DFT results

Measurements on CuMnO2 (C2/m) find a = 5.592, b = 2.883, c = 5.892 Å (on the paper's own axes).
Q: What does PBE0 give for monoclinic CuMnO₂?
A: The unit-cell edge length a is 5.679 angstrom, the lattice parameter b is 2.874 angstrom, the cell length c is 5.876 angstrom and the unit cell parameter beta is 104.11 °.

When Mg2Si (Fm-3m) is measured, a = 6.34 Å (300 K).
Task: estimate the DFT-HSE06 result for Mg2Si [Fm-3m].
Answer: unit-cell edge length a 6.338 angstrom

Experimentally, RbTiO(PO4) (Pna21) has a = 12.963, b = 6.503, c = 10.562 Å (293 K, diffraction, on the paper's own axes).
Q: What does vdW-DF-cx give for orthorhombic RbTiO(PO₄) (rubidium titanyl phosphate) [Pna2₁]?
A: The unit-cell edge length a is 12.975 angstrom, the lattice parameter b is 6.522 angstrom and the cell length c is 10.551 angstrom.

In the lab, Ni3Al (Pm-3m) shows a = 3.57 Å (L1_2 (γ'), 298 K, stoichiometric).
Task: estimate the vdW-DF-cx result for gamma′-trinickel aluminide.
Answer: unit-cell edge length a 3.529 angstrom